Calculated properties

Within GGA-PBEsol, CsRb2Bi3Te2SSe3 (Cm) is found to have a calculated E_g of 1.03 eV.

Hf1 Se2 Te2 Zr1 (Pm, No. 6) was studied in rVV10, where its calculated E_g equals 0.00 eV.

SrLa2S2F4 (I4/mmm) was studied in HSE, where its calculated E_g equals 2.71 eV.

Within HSE, SrSb2SnO6 (R3) (+1.5% uniaxial strain along [0001]) is found to have a calculated E_g of 4.27 eV.

Ge2 Ni3 Pt1 Si2 (Amm2, No. 38) was studied in HISS+SOC, where its calculated E_g equals 0.00 eV.

Ir2InSn (P4/mmm) was studied in LDA, where its calculated E_g equals 0.00 eV.

intermetallic ScCu3 (P63/mmc, No. 194) was studied in HSE, where its calculated E_g equals 0.00 eV.

Within HSE12, C2 Ge1 Ti3 (P63/mmc, No. 194) is found to have a calculated E_g of 0.00 eV. Measurements on it find a band gap of 0 eV (MAX phase, a metal, no gap).

Within HSE, Fe4Al3 (I4/mmm) (+4.5% uniaxial strain along [001], other dimensions held) is found to have a calculated E_g of 0.00 eV.

Within HSE, YB6 (Pm-3m) is found to have a calculated E_g of 0.00 eV.

Within HSE, MoIr7 (Fm-3m) is found to have a calculated E_g of 0.00 eV.

the potassium tantalum niobium oxide K2TaNbO6 (Imm2, No. 44) (-2% biaxial strain parallel to (010)) was studied in HSE (remark: doubtful: the cell's symmetry or starting geometry may have kept it from a lower structure), where its calculated E_g equals 3.17 eV. Measurements on unstrained KTa0.5Nb0.5O3 (alloy) find a band gap of 3.6 eV.

the silver gold aluminum oxide AgAuAl2O4 (P-6m2, No. 187) ((1,1) superlattice) was studied in HSE, where its calculated E_g equals 1.52 eV.

Within SOGGA11, Bi1 I1 O2 Zn1 (I4mm, No. 107) (remark: doubtful: it relaxed to a cell whose proportions differ from the given one's by over 8%) is found to have a calculated E_g of 1.97 eV.

S2 Se2 Sn1 Zn2 (C2, No. 5) was studied in LDA, where its calculated E_g equals 1.13 eV.

Within HISS, ZrTiSi4 (C2/m) is found to have a calculated E_g of 0.00 eV.

Within HSE, rhombohedral lanthanum gallate is found to have a calculated E_g of 5.50 eV. When LaGaO3 (Pnma) is measured, the band gap is 4.4 eV.

Ge1 Si4 Sn1 (I-4m2, No. 119) (shear strain of +1.2% between the [110] and [001] directions) was studied in GGA-PBEsol, where its calculated E_g equals 0.17 eV.

the scandium bismuth sulfide ScBiS3 (R3c, No. 161) (uniaxial strain ∥ [1-100]: -1.6%) was studied in HSE, where its calculated E_g equals 2.40 eV.

Within B3LYP, In2Ga2AlAs2Sb3 (Cm) is found to have a calculated E_g of 0.54 eV.

Within SCAN0, the calcium sulfide Ca6S5 (C2/m, No. 12) is found to have a calculated E_g of 1.77 eV.

Within GW (G₀W₀@PBEsol), Ca6 S5 Se1 (C2/m, No. 12) (uniaxial strain ∥ [100]: -2%) is found to have a calculated E_g of 3.80 eV.

Within HISS, As3 Cu4 Hg4 P1 (I4mm, No. 107) is found to have a calculated E_g of 0.00 eV.

Al3 As1 In1 Sb3 (P3m1, No. 156) was studied in HSE, where its calculated E_g equals 0.38 eV.